Benchmark for BaGe3 (I4/mmm)

Band gap. Measurements give 0 eV (a metal, no gap). Calculations give 0.00 eV with PBEsol+D3(BJ), 0.00 eV with HSE06, 0.00 eV with r²SCAN+SOC, 0.00 eV with HSEsol, 0.00 eV with WC, 0.00 eV with PBEsol, 0.00 eV with r²SCAN, 0.00 eV with MS-PBEl and 0.00 eV with r²SCAN+rVV10.

Debye temperature. Measurements give 266 K (polycrystal, calorimetric, normal-state heat capacity). Calculations give 218.8 K with MACE-MPA-0 (machine-learned potential), 266.2 K with r²SCAN and 285.1 K with PBEsol.

Lattice constant a. Measurements give 7.826 Å (293 K, synchrotron powder XRD). Calculations give 7.766 Å with r²SCAN and 7.684 Å with PBEsol.

Lattice constant c. Experiment gives 12.795 Å (293 K, synchrotron powder XRD) and 12.784 Å (X-ray powder diffraction). Calculations give 12.73 Å with PBEsol and 12.92 Å with r²SCAN.